{"compound": "Cd3Ti", "space_group": "Fm-3m", "system": "at 8 GPa", "method": "GGA-PBE", "density [g/cm3]": 8.732, "avg. NN distance rNN [Å]": 2.876, "average of the 12 shortest interatomic distances from the Ti site [Å]": 3.024}
{"compound": "HfZrTaN3", "space_group": "P3m1", "system": "at 10 GPa", "method": "GGA-PBE", "a [Å]": 3.165, "lattice parameter c [Å]": 15.43, "density [g/cm3]": 12.23, "avg. NN distance rNN [Å]": 2.218, "shortest Hf–X distance (X in the first shell) [Å]": 2.216, "maximum first-shell bond length around hafnium [Å]": 2.250}
{"compound": "monoclinic zirconia", "space_group": "P2_1/c", "method": "r²SCAN", "remark": "doubtful: it includes the strain energy of another functional's geometry", "relative energy (fluorite-type polymorph taken as zero) [meV atom⁻¹]": -55.77}
{"compound": "TaNbV2O10", "space_group": "Pm", "method": "HSE03", "theoretical minimum vertical band gap [eV]": 2.931}
{"compound": "Ga2AlPAs2", "space_group": "P3m1", "method": "WC", "ΔHf [eV per atom]": -0.4}
{"compound": "FeSi-type RuSi", "space_group": "P213", "method": "GW (G0W0@PBE)", "theoretical minimum vertical band gap [eV]": 0.479, "measured": "band gap 0.26 eV (electrical transport)"}
{"compound": "K2TaBiO6", "space_group": "P4/mmm", "system": "at 10 GPa", "method": "revTPSS", "remark": "doubtful", "DOS near EF (about ±0.2 eV) [states/eV per atom]": 0.069}
{"compound": "Hf3TiO8", "space_group": "Pmm2", "method": "GGA-PBE", "hole effective mass mh* harmonically averaged over directions [mₑ]": 1.701}